First-principles data

At the LDA level, 2H-MoTe2 [P63/mmc] (at 1 GPa) shows an incompressibility of 53 GPa. Experimentally, MoTe2 (P63/mmc) has a bulk modulus of 39.4 GPa (by x-ray diffraction under pressure, on a powder).

According to GGA-PBE, an atomically thin sheet of WSSe (under an in-plane biaxial strain of +0.5%) has a conduction band minimum below the vacuum level of 3.8 eV.

According to rev-vdW-DF2, GeSnS2 [P4mm] (remark: doubtful: the gap is so narrow that the bands may be inverted) has a conduction-band effective mass of 0.29 m_0.

According to SevenNet-l3i5+D3(BJ) (machine-learned potential), SiCl3 [C2/m] has a mean atomic volume of 29 A^3/atom.